Computed values

- H4NI phase III: PET-MAD-S 1.6+D3(BJ) (machine-learned potential) atomic volume 13.1 Å³/atom
- SnGe5SSe5 [Pm]: PET-OMAD-S (machine-learned potential) atomic volume 22.4 Å³/atom
- ordered Zr0.5Ti0.5Si0.25Ge0.75Te [No. 42]: GGA-PBEsol atomic volume 19.8 Å³/atom
- BiMg2Li2As [No. 115]: HSE atomic volume 22.5 Å³/atom
- Pt2BaAs [No. 70]: PET-MAD-S 1.6 (machine-learned potential) atomic volume 28.0 Å³/atom
- GaSnBi [I4mm]: r²SCAN atomic volume 25.9 Å³/atom
- CoZr2 [No. 140]: GGA-PBEsol atomic volume 17.7 Å³/atom; vs measured: volume = 18.62 Å³/atom (diffraction)
- Bi3Ag4SbO4S4 [No. 107]: SevenNet-l3i5+D3(BJ) (machine-learned potential) atomic volume 17.2 Å³/atom
- TaMo8 [I4/mmm]: EAM (force field) atomic volume 15.8 Å³/atom
- Nb3TaC3 [Cmcm]: r²SCAN atomic volume 12.5 Å³/atom
- LiO2 [Pbca]: GGA-PBEsol atomic volume 9.4 Å³/atom; vs measured: LiO2 (Fm-3m): volume = 8.59 Å³/atom (diffraction)
- Sn2GePb [C2/m]: PET-OMat-S (machine-learned potential) atomic volume 34.8 Å³/atom
- PdCu2Au2 [C2/m]: r²SCAN atomic volume 14.7 Å³/atom
- HgAg2GeSe2Te2 [No. 42]: PET-OMAD-S (machine-learned potential) atomic volume 28.6 Å³/atom
- Ni2Ti6N [No. 12]: GGA-PBEsol atomic volume 13.7 Å³/atom
- CoPt2 [I4/mmm]: MACE-MPA-0 (machine-learned potential) atomic volume 14.3 Å³/atom
- ScRh4In3 [C2/m]: HSE atomic volume 16.3 Å³/atom
- ordered Hf0.5Zr0.5SnSe4 [No. 2]: HSE06+D3(BJ) atomic volume 24.8 Å³/atom
- TiMo6 [C2/m]: r²SCAN atomic volume 15.7 Å³/atom
- Hf4In2BN [P-3m1]: GGA-PBEsol atomic volume 17.5 Å³/atom
- Zn2AuLa [No. 63]: MACE-MPA-0 (machine-learned potential) atomic volume 21.3 Å³/atom
- Ni3Ta [No. 194]: EAM (force field) atomic volume 11.9 Å³/atom; vs measured: Ni3Ta (Pmmn): volume = 12.22 Å³/atom (diffraction)
- Ba2YO3F [P4/nmm]: SevenNet-0 (machine-learned potential) atomic volume 19.4 Å³/atom
- InAlMg6Sr [No. 99]: HSE atomic volume 25.2 Å³/atom
- Hf4Cu4Ge2Si2BiSb3 [No. 42]: GGA-PBEsol atomic volume 18.0 Å³/atom
- Ni5Pt4 [No. 12]: r²SCAN atomic volume 12.9 Å³/atom
- Nb2LaO6 [No. 12]: SevenNet-l3i5 (machine-learned potential) atomic volume 14.7 Å³/atom
- NaLi3Mn2Br4Cl4 [Pm]: MACE-MPA-0 (machine-learned potential) atomic volume 24.0 Å³/atom
- CuZn3O4 [No. 221]: GGA-PBEsol atomic volume 9.6 Å³/atom
- BeZnS2 [Cm]: r²SCAN atomic volume 16.8 Å³/atom
- Sr2Ag2AsSb [Amm2]: r²SCAN atomic volume 26.8 Å³/atom
- TeSe3O8 [No. 5]: GGA-PBEsol atomic volume 14.0 Å³/atom